Simulation summary

crystal	space group	functional	result	experiment
3C-SiC	-	PBE	density ρ 3.171 g/cm^3; mean nearest-neighbour distance 1.896 Å; avg. distance from C to its 4 NNs 1.896 Å; avg. distance from Si to its 4 NNs 1.896 Å	density 3.2 g/cm³ (3C, 300 K)
seifertite (SiO₂)	Pbcn	r2SCAN	density ρ 4.342 g/cm^3; mean nearest-neighbour distance 1.765 Å; length of lattice vector a 4.072 Å; b 5.031 Å; unit-cell parameter c 4.486 Å; avg. distance from Si to its 6 NNs 1.783 Å	density 4.3 g/cm³ (seifertite), a = 4.099, b = 5.018, c = 4.547 Å (powder, on the paper's own axes)
A15 Ta₃Sn	-	PBE	density ρ 14.57 g/cm^3; mean nearest-neighbour distance 2.740 Å; length of lattice vector a 5.323 Å; avg. distance from Sn to its 12 NNs 2.976 Å	a = 5.276 Å (A15)
Hf4S4Te3Se	P1	r²SCAN+D3(BJ)	density ρ 6.884 g/cm^3; mean nearest-neighbour distance 2.622 Å; length of lattice vector a 7.250 Å; b 7.505 Å; unit-cell parameter c 7.506 Å; avg. distance from Se to its 3 NNs 2.682 Å	-
SrZrO₃	Imma	PBEsol	density ρ 5.497 g/cm^3; mean nearest-neighbour distance 2.167 Å; length of lattice vector a 5.796 Å; b 8.135 Å; unit-cell parameter c 5.814 Å; avg. distance from Zr to its 6 NNs 2.090 Å	SrZrO3 (Pnma): density 5.48 g/cm³
KH₂OCl₃	Pc	PBEsol	density ρ 1.867 g/cm^3; mean nearest-neighbour distance 1.772 Å; length of lattice vector a 4.250 Å; b 8.806 Å; unit-cell parameter c 8.393 Å; β (conventional cell) 112.2 °	-
Ni3PtGeSi3	Pm	PBE	density ρ 8.167 g/cm^3; mean nearest-neighbour distance 2.344 Å; length of lattice vector a 5.325 Å; b 3.460 Å; unit-cell parameter c 5.826 Å; β (conventional cell) 90.12 °	-
Al2B2P3N	P3m1	PBE	density ρ 2.764 g/cm^3; mean nearest-neighbour distance 1.932 Å; length of lattice vector a 3.333 Å; unit-cell parameter c 11.40 Å; nearest-neighbor distance averaged over N atoms 1.585 Å; nearest-neighbor distance averaged over P atoms 2.024 Å	-